Computed values

Mg<sub>4</sub>ZnS<sub>5</sub> (space group R3m, no. 160) by DFT-LDA (remark: doubtful: it includes the strain energy of another functional's geometry) → formation energy -1.37 eV/atom
NiPtF6 (space group R-3) by r²SCAN+rVV10 → magnetic moment 0.25 μB/atom [experiment: saturation moment per atom = 0.136 μB (LiSbF6 type, 4.2 K, magnetization vs 1/H)]
Mo<sub>4</sub>Cu (space group I4/m, no. 87), lattice fixed to that of Mo<sub>4</sub>Ag by DFT (PBEsol) → resistivity from phonons at 300 K (in the basal plane) 57.47 μΩ cm, resistivity from phonons at 300 K (along c) 36.88 μΩ cm, electron-phonon coupling constant λ 0.991, electrons' mean free path at 300 K 2.336 nm
As<sub>4</sub>SeS (space group P-1, no. 2) by r²SCAN+rVV10 → density 4.403 g/cm³, mean distance to the nearest neighbour 2.369 Å, lattice constant a 5.732 Å, lattice constant b 6.927 Å, lattice constant c 8.462 Å, mean distance from the As site to its 3 nearest neighbours 2.436 Å
Ca<sub>2</sub>ScO<sub>3</sub> (space group Immm, no. 71) by HSE06 hybrid DFT → density of states within about 0.2 eV of the Fermi level 0.230 states/eV per atom, shear modulus (Hill average) 95.62 GPa, Young's modulus (Hill average) 232.4 GPa, Poisson's ratio (Hill average) 0.215, longitudinal speed of sound in a polycrystal 8.326 km/s, transverse speed of sound in a polycrystal 5.016 km/s
Rb<sub>3</sub>CdH<sub>5</sub> (space group I4/mcm, no. 140) by r2SCAN meta-GGA → volume 21.4 Å³/atom
Na<sub>2</sub>HfWO<sub>6</sub> (space group R-3, no. 148) by r2SCAN meta-GGA (remark: doubtful: two programs disagree under PBEsol) → lowest optical phonon at the zone centre (negative if imaginary) -31.09 cm⁻¹
TiTa<sub>3</sub>Si<sub>2</sub> (space group Fmm2, no. 42) by DFT (PBEsol) → resistivity at 300 K 32.5 μΩ cm
NaAuC<sub>2</sub> (space group P4/mmm, no. 123) by DFT (PBEsol) (remark: without LO-TO splitting) → highest zone-center phonon 2002 cm-1 [experiment: highest zone-centre phonon = 1997 cm⁻¹ (powder, Raman)]
Al<sub>5</sub>P<sub>2</sub>Sb<sub>2</sub>As (space group P1, no. 1) by r2SCAN meta-GGA → volume 24.2 Å³/atom
zirconium trialuminide (space group Pm-3m, no. 221), under an applied pressure of 12 GPa by r2SCAN meta-GGA → lattice constant a 3.964 Å, density 4.591 g/cm³, mean distance to the nearest neighbour 2.803 Å [experiment: ZrAl3 (L12 (α′, metastable), Pm-3m) at ambient pressure: a = 4.05 Å; ZrAl3 (tetragonal, I4/mmm) at ambient pressure: density = 4.1 g/cm³]
Cd<sub>2</sub>Zn<sub>3</sub>Al (space group R-3m, no. 166) by PET-MAD-S 1.6 (machine-learned potential) → volume 17.2 Å³/atom
Cs2NaLi3F6 (space group C2) by r2SCAN meta-GGA → volume 14.5 Å³/atom
AlB2-type VB2 (space group P6/mmm), +3% uniaxial strain along [0001] by DFT-LDA (remark: without LO-TO splitting) → highest zone-center phonon 977 cm-1
Sr<sub>4</sub>GeSI<sub>2</sub> (space group P2/m, no. 10) by DFT (PBEsol) → lowest optical phonon at the zone centre (negative if imaginary) 49.56 cm⁻¹
γ′-GaSe (space group R-3m), -4.5% biaxial strain in the (0001) plane, other dimensions held by rev-vdW-DF2 → energy relative to the unstrained cell 41.18 meV/atom, mean in-plane stress, positive in tension -6.159 GPa
InNbO4 (space group I41/a), on the lattice of BiNbO4 by HSE06 hybrid DFT → calculated smallest direct gap 3.726 eV
Mo2Ni4Al3Ga3 (space group I4/mmm) by r2SCAN meta-GGA → calculated band gap 0.00 eV
PbCdSn<sub>2</sub>Sb<sub>4</sub> (space group I-4, no. 82), (001) biaxial strain, ε = -0.8% by r2SCAN meta-GGA → lattice constant a 6.762 Å, lattice constant c 13.24 Å, density 5.725 g/cm³, mean distance to the nearest neighbour 2.877 Å, shortest distance from Cd to its first shell of neighbours 2.866 Å, longest distance from Cd to its first shell of neighbours 2.866 Å
Cd<sub>3</sub>HgF<sub>8</sub> (space group Pm, no. 6) by DFT (PBEsol) → transverse speed of sound in a polycrystal 1.693 km/s, elastic Debye temperature 246.0 K
Nb<sub>4</sub>S<sub>3</sub>Se<sub>5</sub> (space group P3m1, no. 156) by r²SCAN+D3(BJ) → lowest optical phonon at the zone centre (negative if imaginary) 12.50 cm⁻¹
K<sub>4</sub>Ba<sub>4</sub>AsP<sub>3</sub> (space group P-43m, no. 215) by MACE-MPA-0 (machine-learned potential) → formation energy -0.70 eV/atom
RbLiMgSe<sub>2</sub> (space group I-4m2, no. 119) by r2SCAN meta-GGA → volume 26.2 Å³/atom
Na4KH5 (space group R-3m) by DFT-LDA → volume 13.9 Å³/atom